{"formula": "CrMoP2", "sg": "P-3m1", "case": "1 + 1 superlattice", "xc": "MACE-MPA-0 (machine-learned potential)", "B0 [GPa]": 199}
{"formula": "In2BiAs", "sg": "P-4m2", "xc": "PET-MAD-S 1.6 (machine-learned potential)", "formation energy per atom [eV atom⁻¹]": -0.20}
{"formula": "ScTiCuAl3", "sg": "P-6m2", "case": "2 + 2 superlattice", "xc": "OFR2", "mean density of states in a window of roughly ±0.4 eV centred on EF [states/eV per atom]": 0.574}
{"formula": "GaSe", "case": "sheet, two layers, turned 180°, Se over Se", "xc": "PBEsol+D3(BJ)", "ionization potential (IP) [eV]": 5.35}
{"formula": "A15 V3Pt", "xc": "PBEsol+DMFT", "highest long-lived on-site d-electron moment in the paramagnetic (PM) phase [μ_B]": 0.325, "max. instantaneous d moment [μ_B]": 1.910, "effective mass enhancement": 1.335}
{"formula": "platinum digermanide", "sg": "Pnnm", "xc": "SevenNet-0 (machine-learned potential)", "V/N [Å³/atom]": 18.4, "measured": "volume 17.39 Å³/atom (diffraction)"}
{"formula": "PdPtNi6", "sg": "P-6m2", "case": "1 + 1 superlattice", "xc": "DFT-r2SCAN", "net magnetization [μB/atom]": 0.69}
{"formula": "silver gallium sulfide", "sg": "P3m1", "xc": "DFT-PBEsol", "conduction-band effective mass [m_e]": 0.29}
{"formula": "Rh2AlGa", "sg": "Fm-3m", "case": "1 + 1 superlattice", "xc": "DFT-PBEsol", "formation energy per atom [eV atom⁻¹]": -0.90}
{"formula": "TiWSi2O8", "sg": "Pmm2", "case": "2 + 2 superlattice", "xc": "DFT-PBEsol", "V/N [Å³/atom]": 9.3}
{"formula": "TaSeS", "sg": "R3m", "case": "4 + 4 superlattice", "xc": "r2SCAN+D3(BJ)", "mean density of states in a window of roughly ±0.4 eV centred on EF [states/eV per atom]": 0.619}
{"formula": "GaTeSiAs", "case": "ultrathin sheet, two layers, turned 180°, Te over As", "xc": "HSE12", "calculated minimum vertical band gap [eV]": 1.676}
{"formula": "VMo2Si3C6", "sg": "P3m1", "xc": "PBEsol+DMFT", "highest long-lived on-site d-electron moment in the paramagnetic (PM) phase [μ_B]": 0.197, "max. instantaneous d moment [μ_B]": 1.757, "effective mass enhancement": 1.148}
{"formula": "CaCoAuGe2", "sg": "I-4m2", "xc": "DFT-HSE06", "calculated electronic band gap [eV]": 0.00}
{"formula": "Fe4Co2MnNi", "sg": "Pmmm", "case": "1 + 1 superlattice", "xc": "SevenNet-l3i5 (machine-learned potential)", "remark": "doubtful: it relaxed to a cell whose proportions differ from the given one's by over 8%", "Hill-averaged shear modulus GH [GPa]": 77.53, "Young's modulus E in the Hill approximation [GPa]": 210.4, "Poisson's ratio (Hill)": 0.357, "aggregate compressional wave velocity VP [km/s]": 6.329, "polycrystalline transverse sound velocity [km/s]": 2.986, "Debye temperature (elastic) [K]": 451.8}
{"formula": "YErPd2As2P2", "sg": "P4mm", "case": "1 + 1 superlattice", "xc": "DFT-HSE06", "net magnetization [μB/atom]": 0.29}